Simulation summary

alpha-quartz GeO₂, under biaxial strain of +3% in the (0001) plane, other dimensions fixed | rigid-ion Morse (force field) (remark: doubtful; without LO-TO splitting) | top zone-centre optical mode: 1001 cm⁻¹; vs experiment: unstrained GeO2 (P3121): highest zone-centre phonon 960 cm⁻¹ (Raman)